We ran rMS-RPBEl on Ba₄Mg₃Li (P4/mmm, No. 123) and found that its V/N is 43.7 Å3/atom.
When BaSrCa₂Zn₄Ge₄ (C2/m, No. 12) (on the lattice of BaSrCa2Zn4Sn4) is calculated with SCAN (remark: doubtful), the density of states within about 0.4 eV of the Fermi energy is 0.164 states/eV per atom.
We ran MACE-MPA-0 (machine-learned potential) on TiTaRuCo3 (R3m) and found that its V/N is 13.4 Å3/atom.
When Mg₂CdZnTe₄ (Pmm2, No. 25) is calculated with DFT (PBEsol), the energy per atom referenced to the P-4m2 atomic arrangement is -3.589 meV per atom.
When Cu2GeTe3 (Imm2) is calculated with revTPSS, the density of states within about 0.2 eV of the Fermi energy is 0.170 states/eV per atom.
When NbTaInC (P-3m1, No. 164) is calculated with DFT (PBEsol), the V/N is 15.4 Å3/atom.
We ran TM on AlTi4W5 (P4/mmm) and found that its density of states within about 0.2 eV of the Fermi energy is 1.185 states/eV per atom.
We ran MACE-MPA-0 (machine-learned potential) on CuAl₃P₂S₂ (P-4m2, No. 115) and found that its bulk modulus B is 83 GPa.
When Hf₃Ta₂SbN₆ (P3m1, No. 156) (on the lattice of Hf3Ta2WN6) is calculated with DFT (PBEsol), the average nearest-neighbor distance ⟨d_NN⟩ is 2.159 Å and the avg. NN distance at the Sb site (6 neighbors) is 2.493 Å.
We ran hybrid DFT (HSE06) on TiNi₅ (Cmmm, No. 65) (+0.75% biaxial strain in the (001) plane) and found that its V/N is 11.1 Å3/atom.
We ran hybrid DFT (HSE06) on LaPtSn2Si (I4mm) and found that its V/N is 22.8 Å3/atom.
We ran G0W0+BSE on RbBrCl₂ (R-3m, No. 166) (+2% biaxial strain in the (0001) plane, other dimensions held) and found that its binding energy of the lowest zero-momentum exciton is 2.784 eV and its E_opt (first bright exciton) is 4.448 eV.
When CaCuAsF (P4/nmm, No. 129) (+0.5% uniaxial strain along [100]) is calculated with DFT (r2SCAN), the density of states within about 0.2 eV of the Fermi energy is 0.385 states/eV per atom, the E_strained − E_unstrained is 0.188 meV per atom and the uniaxial stress (+ tensile, − compressive) is 0.297 GPa.
We ran hybrid DFT (HSE06) on Mg₂BeCd₃Te₆ (P3m1, No. 156) (-1.5% biaxial strain in the (0001) plane, other dimensions held) and found that its calculated electronic band gap is 2.02 eV.
We ran DFT (r2SCAN) on Mn4Pt2CuAg (C222) (+3% biaxial strain in the (001) plane, other dimensions held) and found that its density of states within about 0.2 eV of the Fermi energy is 0.370 states/eV per atom and its maximum local spin moment is 3.890 μ_B.
When PdIn2F5 (P4/mmm) (+1% biaxial strain in the (001) plane) is calculated with DFT (r2SCAN) (remark: doubtful: the k-mesh, or the interpolation on it, may be too coarse), the reflectivity R(λ = 589 nm) is 3.434 %, the 589 nm refractive index is 1.433 and the k (589 nm) is 0.129.
When VCd₃ (Pm-3m, No. 221) (on the lattice of NbCd3) is calculated with r2SCAN+SOC, the magnetic moment is 0.75 μB/atom.
We ran DFT (r2SCAN) on Fe₃Au₈ (C2/m, No. 12) (no spin) (remark: doubtful: the average over energy may be far from the value at the Fermi level itself, and can even change the other way) and found that its density of states within about 0.4 eV of the Fermi energy is 1.501 states/eV per atom.
We ran MS-PBEl on Au2SnSb (P4/mmm) (+1.6% uniaxial strain along [110]) and found that its density of states within about 0.2 eV of the Fermi energy is 0.439 states/eV per atom, its average band velocity magnitude at E_F is 11.56 10⁵ m/s, its E_strained − E_unstrained is 2.931 meV per atom and its uniaxial stress (+ tensile, − compressive) is 2.536 GPa.
We ran DFT (LDA) on ZrSn₂S₂Se₄ (Cm, No. 8) (remark: doubtful: the gap is so narrow that the bands may be inverted) and found that its directionally averaged hole effective mass (harmonic mean) is 0.394 m0.
When Co₄Ta₂Si₃Ge (Amm2, No. 38) is calculated with DFT (LDA) (remark: doubtful: it includes the strain energy of another functional's geometry), the formation energy from the elements is -0.49 eV/atom.
When V₂PdAuS₄ (P-31m, No. 162) is calculated with MGGAC, the density of states within about 0.4 eV of the Fermi energy is 0.464 states/eV per atom.
When RuPt₃Al₄ (P4/mmm, No. 123) is calculated with DFT (LDA), the density of states within about 0.2 eV of the Fermi energy is 0.264 states/eV per atom.
We ran hybrid DFT (HSE06) on PbSn4ZnSe6 (P2/m) and found that its calculated electronic band gap is 0.00 eV.
We ran PET-OMat-S (machine-learned potential) on SrMgLiSi2 (P42/mmc) and found that its bulk modulus B is 45 GPa.
We ran DFT (LDA) on L12 TiAl₃ (+1.5% biaxial strain in the (001) plane, other dimensions held) and found that its calculated electronic band gap is 0.00 eV. As measured, unstrained TiAl3 (phase not stated) has a band gap of 0 eV (metallic, no gap).
We ran DFT (r2SCAN) on HgZnSeTe (Pmn21) (+1% uniaxial strain along [100]) and found that its V/N is 28.7 Å3/atom.
When C8H5ClN4 (P-1) is calculated with r2SCAN+D3(BJ), the lattice parameter a is 3.690 Å, the unit-cell parameter b is 9.887 Å, the c-axis lattice parameter is 11.26 Å, the crystallographic density D_x is 1.612 g/cc, the average nearest-neighbor distance ⟨d_NN⟩ is 1.218 Å and the min. C–1NN distance is 1.081 Å. In the lab, it shows a = 3.755, b = 10.098, c = 11.314 Å (187 K, X-ray diffraction, on the paper's own axes).
When Mo2CrTiN4 (P-3m1) is calculated with HSE12s (remark: without LO-TO splitting), the ω_max(Γ) is 712 1/cm.
We ran r2SCAN+rVV10 on PbAs (P6₃/mmc, No. 194) and found that its density of states within about 0.2 eV of the Fermi energy is 0.403 states/eV per atom, its average band velocity magnitude at E_F is 7.028 10⁵ m/s and its energy relative to the C2/m phase is 46.54 meV per atom.
When Lu₂NbVO₈ (C2, No. 5) is calculated with hybrid DFT (HSE06), the threshold energy for strong absorption (10 per micrometer) is 4.602 eV, the reflectivity R(λ = 589 nm) is 15.56 %, the 589 nm refractive index is 2.303, the k (589 nm) is 0.000, the 193 nm refractive index is 2.845 and the k (193 nm) is 1.033.
When Li₂Al₂SeS₃ (P1, No. 1) (P1 order with 58% unlike pairs) is calculated with optB88-vdW, the electron effective mass is 0.31 m0.